Calculated properties

PBE predicts that Ni2H [R-3m] (↑↓↑↓ spin stacking of (11-20) planes) has a calculated density of 8.267 g/cm3 and a mean nearest-neighbour distance of 1.830 Å.
In the lab, Ag (P63/mmc) shows a volume of 18.04 Å³/atom (diffraction). GFN1-xTB (tight binding) predicts that 4H hexagonal Ag (initial symmetry P63/mmc) has a volume of 18.9 Å³/atom.
LDA gives HfPdGe2Si2 [C2] (pressure: 5 GPa) an electronic DOS in a window of about ±0.2 eV centered on the Fermi energy of 0.496 states/eV per atom.
r2SCAN+SOC predicts that ordered Ge1.5Si0.5C [P3m1] (pressure: 3 GPa) has an electronic DOS in a window of about ±0.2 eV centered on the Fermi energy of 0.279 states/eV per atom.
LDA predicts that AlBAs2 [Amm2] has an electronic DOS in a window of about ±0.4 eV centered on the Fermi energy of 0.312 states/eV per atom.
PET-OMAD-S+D3(BJ) (machine-learned potential) predicts that SnSSe [Cm] (ε_biax = -2.4% in the (100) plane) has a strain energy per atom of 7.209 meV/atom and a direction-averaged in-plane stress σip (positive for tension) of -2.284 GPa.
PET-OMAD-S (machine-learned potential) predicts that TaSi5C3Ge3 [P3m1] has a volume of 15.5 Å³/atom.
PBEsol gives Pb2Cd3S4Se [Imm2] (+1.5% biaxial strain in the (001) plane) (remark: doubtful) an effective mass of electrons of 0.32 m_e.
PBEsol predicts that SrPbTi2O6 [I-42m] (pressure: 8 GPa) has a lattice parameter a of 5.441 Å, a c-axis lattice parameter of 7.762 Å, a calculated density of 7.032 g/cm3, a mean nearest-neighbour distance of 2.067 Å, a smallest first-neighbour distance of oxygen of 1.935 Å and a distance from O to its farthest first-shell neighbor of 1.941 Å.
HSE06@PBE predicts that InAl3B2N6 [P3m1] has a calculated Eg^dir of 2.118 eV.
EAM (force field) gives FeCoPdNi [Pmmm] (+3% [010] uniaxial strain) a volume of 12.4 Å³/atom.
rev-vdW-DF2 gives Cr2SbTe2 [P63/mmc] a volume of 23.7 Å³/atom.
PBEsol gives CdHgSSe [P3m1] a wavenumber of the lowest-lying optical phonon at the Brillouin zone centre (negative if imaginary) of 27.82 1/cm.
PBE predicts that ordered Zn0.5Cd0.5Se [P3m1] (ε_biax = +3.6% in the (0001) plane, all other strains zero) has a harmonic mean of the directional hole effective masses of 0.182 m_e, a strain energy per atom of 21.34 meV/atom and a direction-averaged in-plane stress σip (positive for tension) of 3.425 GPa.
AM05 predicts that Sr2CdOsO6 [Fm-3m] (remark: doubtful: it includes the strain energy of another functional's geometry) has a formation energy from the elements of -1.85 eV atom⁻¹.
PBE predicts that Ba2ZrTiO6 [P4/mmm] (-1.2% uniaxial strain along [110]) (remark: doubtful) has a harmonic mean of the directional hole effective masses of 1.262 m_e.